First-principles data

| Crystal | Symmetry | Method | Cell volume per atom [Å^3/atom] | measured |
|---|---|---|---|---|
| orthorhombic Mo1 Ti5 | Cmmm | PET-OMat-S (machine-learned potential) | 17.0 | - |
| orthorhombic S1 Se2 Zn3 | Cmc2₁ | DFT-PBEsol | 21.3 | - |
| HfZr3Ag2 | P4mm | DFT-PBEsol | 20.4 | - |
| AlWO4 | Cmmm | DFT-r2SCAN | 9.9 | AlWO4 (C2/m): volume 9.78 Å³/atom (diffraction) |